ScAlBN3 [P3m1, trigonal] by GGA-PBE → density 3.312 g/cm³, mean distance to the nearest neighbour 1.768 Å, lattice constant a 3.096 Å, lattice constant c 15.07 Å, mean distance from the Sc site to its 4 nearest neighbours 2.029 Å
Li3In [Fm-3m, cubic] by GGA-PBEsol (remark: doubtful) → volume 17.7 Å³ per atom
CaPb2 [P63/mmc, hexagonal] by rSCAN → volume 32.4 Å³ per atom
Mn15Co [Pm-3m, cubic] by PET-OMat-S (machine-learned potential) (remark: without LO-TO splitting) → highest zone-center phonon 275 cm⁻¹
polar orthorhombic ZrO2, +2.4% uniaxial strain along [001], other dimensions held by GGA-PBE → calculated smallest direct gap 3.939 eV; vs experiment: unstrained ZrO2 (monoclinic, P21/c): smallest direct gap = 5.3 eV (electron energy loss spectroscopy)
hexagonal BN, +2% uniaxial strain along [0001] by optB88-vdW (remark: doubtful) → hole mass (harmonic mean over directions) 1.006 m_e
YbC6 [P63/mmc], -0.75% biaxial strain in the (0001) plane by GGA-PBEsol → lowest optical phonon at the zone centre (negative if imaginary) 59.44 cm⁻¹
Pt2Bi [P4/nmm], -0.5% biaxial strain in the (100) plane by r2SCAN+rVV10 → density of states within about 0.2 eV of the Fermi level 0.452 states/eV per atom
AgZn2InSe4 [Pm, monoclinic] by LDA → calculated band gap 0.00 eV
InAl2PAs2 [I-4m2, tetragonal], at 2 GPa by r²SCAN → change in volume -2.529 %
Sr2ZrPbO6 [P4/mmm, tetragonal], on the lattice of Ba2ZrPbO6 by GGA-PBE → bulk modulus 109 GPa
Eu3Zn6Ge2 [Im-3m, cubic] by PBE+U → volume 21.4 Å³ per atom